Crystal; Symmetry; System; Theory; Result; measured
MoW3S8; Imm2; ε_biax = +0.75% in the (010) plane; GFN1-xTB (tight binding); CBM effective mass 0.76 m₀; -
Fe2AsCl; -; atomically thin sheet, uniaxial Δa/a0 = -0.8%, with a the shortest lattice vector; PBEsol; "mean nearest-neighbor separation 2.404 Å; thickness d from the bottommost to the topmost atom 3.413 Å; shortest center-to-vertex distance in the Fe coordination polyhedron 2.402 Å; longest center-to-vertex distance in the Fe coordination polyhedron 2.413 Å; in-plane strain perpendicular to the loading direction 0.949 %"; -
V2NaO5; Pmmn; under 6 GPa; PBEsol; volume 10.4 Å^3/atom; V2NaO5 (Pmmn) at ambient pressure: volume 12.12 Å³/atom (diffraction)
AgIr8La3; R3m; ε_biax = -0.75% in the (0001) plane; PBEsol; volume 18.1 Å^3/atom; -
zinc blende ZnS; -; -; Stillinger-Weber (force field); ΔE relative to P63mc (form 1) -0.02 meV/atom; -
alpha-yttrium; -; +0.75% strain applied along the [11-20] axis; MEAM (force field); volume 33.3 Å^3/atom; unstrained Y (P63/mmc): volume 33.79 Å³/atom (diffraction)
B2Te5; I4/m; -; PBEsol; "density ρ 6.154 g/cm3; mean nearest-neighbor separation 2.382 Å; a-axis length 7.647 Å; c 6.088 Å; average distance from the B site to its 4 nearest neighbors 2.276 Å"; -
AlGaN2; Cm; ε_biax = -1.2% in the (001) plane; PBE; CBM effective mass 0.24 m₀; -
ferric oxide (Fe2O3); R-3c; +1.5% strain applied along the [1-100] axis; rigid-ion Morse (force field); "strain energy 1.845 meV/atom; uniaxial tensile stress (negative in compression) 4.165 GPa"; -
Ti2CN; P4/mmm; +1% biaxial strain in the (001) plane; GFN1-xTB (tight binding); volume 9.6 Å^3/atom; -
Ge2BiGaTe5; P3m1; -; rev-vdW-DF2; volume 29.0 Å^3/atom; -
Sn2Au; Fm-3m; -; MS2; DOS near EF (about ±0.2 eV) 0.509 states/eV per atom; -